Computed values

Crystal & Space group & Case & experimental value & Theory & Remark & Result \\
\hline
Mn$_{4}$Fe$_{2}$PbSn & P-4m2 & - & - & PBEsol+DMFT & not the ground state & max. long-lived d moment (PM state) 3.172 μ_B; maximum short-time (τ = 0) d-shell moment 3.406 μ_B \\
Rb2MgIBr3 & Immm & at 1.5 GPa & - & GW (G0W0@HSE06) & - & theoretical lowest direct band-gap energy E$_{dir}$ 6.498 eV \\
Sn$_{3}$Pt$_{2}$S$_{7}$Se$_{3}$ & P3m1 & - & - & DFT-LDA & doubtful: it includes the strain energy of another functional's geometry & ΔH$_{f}$ -0.5 eV atom⁻¹ \\
Ta2WGe2 & P4/mbm & +3% biaxial strain in the (001) plane & - & r2SCAN+SOC & - & near-Fermi-level density of states (DOS, window half-width ≈ 0.2 eV) 0.543 states/eV per atom; strain energy 27.58 meV per atom; mean biaxial stress (tension positive) 8.592 GPa \\
Ba$_{2}$LiAg$_{3}$Al$_{4}$ & P-4m2 & - & - & PET-OMat-S (machine-learned potential) & - & G$_{VRH}$ 9.60 GPa; Young's modulus (Voigt–Reuss–Hill average) 26.84 GPa; elastic stiffness constant C$_{11}$ 74.50 GPa; elastic stiffness constant C$_{12}$ 15.87 GPa; elastic stiffness constant C$_{13}$ 41.25 GPa; elastic stiffness constant C$_{33}$ 47.95 GPa \\
AlB2-type tantalum diboride & P6/mmm & - & - & DFT (PBEsol) & - & elastic stiffness constant C$_{13}$ 209.1 GPa; elastic stiffness constant C$_{33}$ 487.0 GPa; elastic stiffness constant C$_{44}$ 232.2 GPa; Poisson's ratio (Hill) 0.224; polycrystalline P-wave velocity 6.998 km s⁻¹; polycrystalline transverse sound velocity 4.173 km s⁻¹ \\
TaCrIrNi & Pmmm & - & - & PET-OMat-S (machine-learned potential) & - & ΔH$_{f}$ -0.3 eV atom⁻¹ \\
EuOI (europium oxyiodide) & P4/nmm & - & - & HSE06+D3(BJ) & - & highest spin magnetic moment among all atomic sites 5.912 μ_B \\
MgMnMo2O8 & P2 & +1% biaxial strain in the (010) plane, other dimensions held & - & DFT (PBEsol) & doubtful & m$_{e}$* 1.29 m_e \\
TiVRh & P2/c & at a pressure of 10 GPa & - & r2SCAN meta-GGA & - & volume per atom 14 Å³/atom \\
KSnP & P63mc & - & - & PET-MAD-S 1.6 (machine-learned potential) & - & elastic stiffness constant C$_{44}$ 18.92 GPa; Poisson's ratio (Hill) 0.235; polycrystalline P-wave velocity 4.024 km s⁻¹; polycrystalline transverse sound velocity 2.369 km s⁻¹; elastic-constant Debye temperature T$_{D}$ 253.0 K \\
Cu$_{8}$InSn$_{2}$ & C2/m & - & - & DFT (PBEsol) & - & volume per atom 14 Å³/atom \\
HfPd$_{2}$In & P4/mmm & - & - & PET-OMat-S (machine-learned potential) & - & ΔH$_{f}$ -0.5 eV atom⁻¹ \\
RbCrTeO$_{6}$ & P312 & at a pressure of 5 GPa & - & HSE06 hybrid DFT & - & m$_{e}$* 4.36 m_e \\
tetragonal uranium rhodium silicide URh2Si2 & P4/nmm & - & URh2Si2 (ThCr2Si2 type, I4/mmm): ordered moment 2 μB (for U) & DFT (PBEsol) & - & near-Fermi-level density of states (DOS, window half-width ≈ 0.2 eV) 1.702 states/eV per atom; spin polarization P close to the Fermi level 67.42 %; highest spin magnetic moment among all atomic sites 1.228 μ_B; G$_{VRH}$ 61.56 GPa; Young's modulus (Voigt–Reuss–Hill average) 166.8 GPa; elastic stiffness constant C$_{11}$ 262.5 GPa \\
CaCuTiH6 & F-43m & - & - & DFT (PBEsol) & - & mass density 2.747 g/cm³; mean NN distance 1.854 Å; lattice parameter a 7.249 Å; ⟨d⟩ from the Ca site to its 12 NNs 2.564 Å \\
AlBN$_{2}$ & R3m & at the lattice parameters of GaBN$_{2}$ & - & DFT (PBEsol) & - & theoretical E$_{gap}$ 3.0 eV \\
Na$_{3}$Mn$_{2}$BiO$_{6}$ & C2 & - & - & DFT (PBEsol) & - & volume per atom 12 Å³/atom \\
Sc$_{3}$HfN$_{4}$ & Cmmm & -2% uniaxial strain parallel to [001] & - & MACE-MPA-0 (machine-learned potential) & - & volume per atom 11 Å³/atom \\
LuAgMo$_{2}$O$_{8}$ & P-3m1 & - & LuAgMo2O8 (scheelite-type, I41/a): band gap 3.08 eV & DD-r2SCANH & - & theoretical E$_{gap}$ 6.5 eV \\
Ca$_{3}$SiO & Pnma & +1% isotropic strain within the (010) plane & unstrained Ca3SiO (Pnma): band gap 0.87 eV (powder, diffuse reflectance) & r2SCAN meta-GGA & - & theoretical lowest direct band-gap energy E$_{dir}$ 0.302 eV \\
RuPtCu2Al2 & No. 42 & on the lattice of RuCoCu2Al2 & - & HSEsol & - & near-Fermi-level density of states (DOS, window half-width ≈ 0.2 eV) 0.514 states/eV per atom \\
MoAg & Pm-3m & - & - & mBEEF & - & ΔH$_{f}$ 1.0 eV atom⁻¹ \\
Pb4SnS2Se3 & R-3m & -2% biaxial strain in the (0001) plane & - & DFT (PBEsol) & - & strain energy 5.473 meV per atom; mean biaxial stress (tension positive) -1.622 GPa \\